Calculated properties

## Zr4O5N2 [I4cm]
r²SCAN+rVV10 results
ΔHf: -3.20 eV atom⁻¹

## palladium indium vanadium oxide PdIn7V8O32 [No. 2]
HSE06 results
ΔHf: -2.04 eV atom⁻¹

## rocksalt SbSc [No. 225]
r²SCAN+rVV10 results
ΔHf: -1.13 eV atom⁻¹
observed: formation enthalpy = -224 kJ/mol (298 K, direct synthesis calorimetry)

## CN27Ta27 [No. 38], NM calculation
r2SCAN results
ΔHf: -1.15 eV atom⁻¹

## potassium tantalum nickel selenide K2TaNiSe4 [No. 15]
r²SCAN+rVV10 results
ΔHf: -1.04 eV atom⁻¹

## samarium ruthenium germanide Sm2Ru3Ge5 [No. 128]
r2SCAN results
ΔHf: -0.69 eV atom⁻¹

## rammelsbergite (As2Ni) [No. 58]
r2SCAN results
ΔHf: -0.28 eV atom⁻¹

## sodium palladium silicide NaPd2Si2 [No. 139]
r2SCAN results
ΔHf: -0.49 eV atom⁻¹

## IrO12Sb6 [No. 148]
r2SCAN results
ΔHf: -1.21 eV atom⁻¹

## radium zirconium oxide Ra3Zr2O7 [No. 139]
r2SCAN results
ΔHf: -3.38 eV atom⁻¹

## Fe7Au intermetallic [No. 229]
r2SCAN results
ΔHf: 0.08 eV atom⁻¹

## NaGeSbTe3 [P3m1]
r²SCAN+rVV10 results
ΔHf: -0.36 eV atom⁻¹